We ran revTPSS on ScH2F (#123) and found that its electron effective mass m* is 1.01 mₑ.
We ran DFT (PBE) on InAlSb2 (R3m) (at 1 GPa) and found that its volume change is -2.211 %.
We ran MACE-MPA-0+D3(BJ) (machine-learned potential) on ZrTiS2Se2 (#156) (-4.5% biaxial strain in the (0001) plane, other dimensions held) and found that its lowest zone-center optical phonon frequency (negative if imaginary) is 34.05 1/cm.
When WSO6 (P4/mmm) (at 3 GPa) is calculated with LAK, the density of states within about 0.2 eV of the Fermi energy is 0.266 states/eV per atom.
When Mo (#139) is calculated with MACE-MPA-0 (machine-learned potential), the cell volume per atom is 16.0 Å³ per atom. As measured, Mo (Im-3m) has a volume of 15.58 Å³/atom (diffraction).
When W3MoSe8 (#44) (+0.5% biaxial strain in the (001) plane) is calculated with PBE+D3(BJ), the theoretical bandgap energy is 0.85 eV.
When W2NbGeSi5 (I4mm) is calculated with DFT (PBE), the ΔHf is -0.32 eV per atom.
When ZrTi3Si4 (#11) is calculated with PET-MAD-S 1.6 (machine-learned potential) (remark: without LO-TO splitting), the highest-frequency Γ mode without LO–TO splitting is 451 1/cm.
We ran PBE+U on Cr2V4O11 (#12) and found that its ΔHf is -2.22 eV per atom.
When GaAl2N3 (P3m1) (P3m1 order with 17% unlike pairs) is calculated with HSE06@PBE, the theoretical min. direct gap is 4.473 eV. Experimentally, GaAl2N3 (alloy, P63mc) has a band gap of 4.87 eV (film, optical transmittance and reflectance).
We ran revPBE on NiAuSi4 (#123) (at 6 GPa) (remark: doubtful) and found that its density of states within about 0.2 eV of the Fermi energy is 0.358 states/eV per atom.
When zinc blende SnC (#216) is calculated with hybrid DFT (HSE06), the theoretical min. direct gap is 1.447 eV.
We ran rev-vdW-DF2 on Sn3C2Ge (#156) and found that its density ρ is 6.245 g/cm^3, its mean NN distance is 2.278 angstrom, its lattice parameter along the a axis is 3.792 angstrom, its lattice parameter c is 19.34 angstrom and its average distance from the Sn site to the atoms in its nearest-neighbour shell is 2.268 angstrom.
When Mo4S2Se3Te3 (#6) (+0.75% uniaxial strain along [100]) is calculated with DFT (LDA), the density of states within about 0.4 eV of the Fermi energy is 0.383 states/eV per atom.
When NbV4Cu4P4 (#87) is calculated with DFT (PBE), the total magnetic moment per atom is 0.00 μ_B/atom.
We ran DFT (r2SCAN) on InAlO3 (#194) (+1% uniaxial strain along [0001], other dimensions held) and found that its average electronic part of the relative permittivity is 3.655, its static refractive index n(0) averaged over directions is 1.912 and its ne − no is -0.060.
When LaYO3 (#156) (at 5 GPa) is calculated with PBE0@PBE, the theoretical bandgap energy is 6.63 eV.
When Ga8P5As3 (Pm) is calculated with SevenNet-0+D3(BJ) (machine-learned potential), the lowest zone-center optical phonon frequency (negative if imaginary) is 72.39 1/cm.
When Sb2SeTe2 (C2/m) is calculated with r2SCAN+D3(BJ) (remark: doubtful: it includes the strain energy of another functional's geometry), the ΔHf is -0.12 eV per atom.
We ran DFT (PBEsol) on α-quartz SiO2 (#154) and found that its cell volume per atom is 12.9 Å³ per atom. Experiment gives it a volume of 12.62 Å³/atom (diffraction).
We ran DFT (PBEsol) on Sn2GeSi (#160) and found that its density of states within about 0.2 eV of the Fermi energy is 0.199 states/eV per atom and its mean Fermi speed is 5.100 10⁵ m/s.
We ran HSE06@PBE on Zn2SnO4 (Pbam) (+1% biaxial strain in the (001) plane, other dimensions held) and found that its theoretical min. direct gap is 2.933 eV.
We ran MACE-MPA-0 (machine-learned potential) on SiSn (Fm-3m) (+1.5% biaxial strain in the (001) plane) and found that its energy difference ΔE with respect to the unstrained lattice is 4.428 meV atom⁻¹ and its half-trace of the in-plane stress tensor (compression negative) is 2.023 GPa.
We ran PET-OMAD-S (machine-learned potential) on HfZr3C2N2 (Cm) and found that its ΔHf is -1.53 eV per atom.
When SnP2 (#205) is calculated with PBE+D3(BJ), the ΔHf is -0.05 eV per atom.
We ran DFT (PBEsol) on Sr2HfPbO6 (#38) and found that its hole effective mass mh* harmonically averaged over directions is 0.965 mₑ.
When NbMoGe2Si2 (#22) is calculated with DFT (PBE), the ΔHf is -0.28 eV per atom.
We ran DFT (PBE) on LiCuO (#67) and found that its cell volume per atom is 12.7 Å³ per atom. Experimentally, LiCuO (I4/mmm) has a volume of 11.50 Å³/atom (diffraction).
We ran DFT (PBE) on LiAgCO3 (#6) and found that its cell volume per atom is 12.6 Å³ per atom.
We ran HSEsol on SrHgPBr (#25) and found that its theoretical bandgap energy is 1.34 eV.
When AlGa3N4 (#8) (Cm order with 46% unlike pairs) is calculated with PBE+D3, the theoretical bandgap energy is 2.47 eV. Experimentally, AlGa3N4 (alloy, P63mc) has a band gap of 3.95 eV (film, 106 nm, 300 K, spectroscopic ellipsometry).
When GeSi3O8 (#12) (-1% biaxial strain in the (100) plane) is calculated with DFT (PBEsol), the maximum first-shell bond length around oxygen is 1.896 angstrom and the εzz (z normal to the (100) plane) is 1.000 %.